DFT results

Q: What does r²SCAN give for CrSi<sub>3</sub> in C2/m?
A: The cell volume per atom is 14 Å³ per atom.

Q: What does r²SCAN+rVV10 give for In<sub>2</sub>Ge<sub>2</sub>Te<sub>5</sub> in Pm?
A: The cell volume per atom is 36 Å³ per atom.

Q: What does r²SCAN give for Cr<sub>9</sub>Si<sub>7</sub> in P312?
A: The cell volume per atom is 12 Å³ per atom.

Q: What does r²SCAN give for Na<sub>2</sub>W<sub>4</sub>O<sub>13</sub> in P-1?
A: The cell volume per atom is 13 Å³ per atom.

Q: What does r²SCAN give for ordered Ba<sub>1.5</sub>Sr<sub>0.5</sub>CuSe<sub>2</sub> in I-42m?
A: The cell volume per atom is 31 Å³ per atom.

Task: estimate the r²SCAN+rVV10 result for Tl2HgSnTe4 in I-42m.
Answer: cell volume per atom 33 Å³ per atom
As measured, Tl2HgSnTe4 (I-42m) has a volume of 31.54 Å³/atom (175 K, diffraction).

Q: What does r²SCAN give for Ca<sub>4</sub>P<sub>2</sub>Se in Pnma?
A: The cell volume per atom is 27 Å³ per atom.

Q: What does HSE give for Mg<sub>3</sub>Al<sub>3</sub>N<sub>5</sub> in Pc?
A: The cell volume per atom is 11 Å³ per atom.

Task: estimate the r²SCAN result for SrCuS<sub>2</sub>O<sub>6</sub> in P2<sub>1</sub>.
Answer: cell volume per atom 14 Å³ per atom

Q: What does r²SCAN give for Ba<sub>2</sub>NiGe<sub>2</sub>P<sub>5</sub> in P2<sub>1</sub>/c?
A: The cell volume per atom is 24 Å³ per atom.

Q: What does r²SCAN give for Hf2CdB3 in P-3m1?
A: The cell volume per atom is 13 Å³ per atom.

Q: What does r²SCAN+U+rVV10 give for LaVF7 in Pmmn?
A: The cell volume per atom is 12 Å³ per atom.

Task: estimate the r²SCAN+rVV10 result for trigonal Te in P3121.
Answer: cell volume per atom 34 Å³ per atom
Experiment gives it a volume of 34.00 Å³/atom (diffraction).

Q: What does r²SCAN give for MgMn<sub>3</sub>GeSe<sub>2</sub> in P4/nmm?
A: The cell volume per atom is 22 Å³ per atom.

Q: What does r²SCAN give for La2Co4Cu5Ag in Pmmm?
A: The cell volume per atom is 16 Å³ per atom.

Q: What does r²SCAN give for SrSn<sub>4</sub> in R-3m?
A: The cell volume per atom is 34 Å³ per atom.
Experimentally, SrSn4 (Cmcm) has a volume of 28.32 Å³/atom (293 K, diffraction).